Simulation summary

Within BEEF-vdW, IrCo4Ni2 (R3m) (under biaxial strain of -3% in the (0001) plane) is found to have a total magnetic moment per atom of 1.18 Bohr magnetons per atom. Within r²SCAN, LaIrSbO6 (P312) (under biaxial strain of -3% in the (0001) plane) is found to have a total magnetic moment per atom of 0.11 Bohr magnetons per atom. Within LDA, Ir3Fe3Cu2 (Cmmm) (under biaxial strain of -3.6% in the (001) plane) is found to have a total magnetic moment per atom of 1.08 Bohr magnetons per atom. Within r²SCAN, Cr2TaNbC4 (R3m) (ordering with R3m symmetry, 30% of pairs unlike) is found to have a total magnetic moment per atom of 0.55 Bohr magnetons per atom. TiAl3-type VPt3 (+1.5% biaxial (100) strain at constant perpendicular cell length) was studied in PBEsol, where its total magnetic moment per atom equals 0.14 Bohr magnetons per atom. In experiments on unstrained VPt3 (I4/mmm), the saturation moment per atom is 0.025 μB (4.2 K, high-field magnetization to 150 kOe). barium vanadium sulfide (Pm-3m) was studied in r2SCAN-L, where its total magnetic moment per atom equals 0.19 Bohr magnetons per atom. Within OFR2, SrCa2Ni9 (R-3m) is found to have a total magnetic moment per atom of 0.21 Bohr magnetons per atom. Within r²SCAN, Ti2Cr2C3 (R3m) is found to have a total magnetic moment per atom of 0.35 Bohr magnetons per atom. WV2O6 (C2) was studied in r²SCAN (remark: not the ground state), where its total magnetic moment per atom equals 0.44 Bohr magnetons per atom. Mn12Si5 (R32) was studied in r²SCAN (remark: doubtful), where its total magnetic moment per atom equals 1.14 Bohr magnetons per atom. Within HSE06, VF3 (Pm-3m) (spins up-down-up-down) is found to have a total magnetic moment per atom of 0.00 Bohr magnetons per atom. Within HSE06, Cr4C3O (Cmmm) is found to have a total magnetic moment per atom of 1.23 Bohr magnetons per atom. HoLa2O4Cl (P4/mmm) was studied in SCAN+rVV10, where its total magnetic moment per atom equals 0.50 Bohr magnetons per atom. NiVO4 (P2/c) was studied in r2SCAN-L, where its total magnetic moment per atom equals 0.17 Bohr magnetons per atom. Fe11Si5 (Pm-3m) was studied in HSE06, where its total magnetic moment per atom equals 1.77 Bohr magnetons per atom. Within PBEsol, Cu2MnI4 (Fmm2) (in the unit cell of Cu2CoI4) is found to have a total magnetic moment per atom of 0.00 Bohr magnetons per atom. Within r²SCAN, CrFeIr2 (Pmmm) (+3% biaxial (001) strain at constant perpendicular cell length) is found to have a total magnetic moment per atom of 1.51 Bohr magnetons per atom. Within OFR2, CoNiCu3 (Imm2) is found to have a total magnetic moment per atom of 0.40 Bohr magnetons per atom. nickel (Pm-3n) was studied in r2SCAN-L, where its total magnetic moment per atom equals 0.62 Bohr magnetons per atom. Measurements on Ni (fcc, Fm-3m) find a saturation moment per atom of 0.61 μB. CaMn2P2 (I4/mmm) (AFM, alternating (001) planes) was studied in PBEsol, where its total magnetic moment per atom equals 0.00 Bohr magnetons per atom. MnFe4Pt3Ni4 (Pmmm) was studied in WC, where its total magnetic moment per atom equals 1.54 Bohr magnetons per atom. Within r²SCAN, Na2MnSnSe4 (I-4) is found to have a total magnetic moment per atom of 0.00 Bohr magnetons per atom. MgVO3 (Cmcm) (under biaxial strain of -3% in the (010) plane) was studied in LDA+U, where its total magnetic moment per atom equals 0.20 Bohr magnetons per atom. MnCrF6 (R-3) was studied in r2SCAN-L, where its total magnetic moment per atom equals 0.88 Bohr magnetons per atom.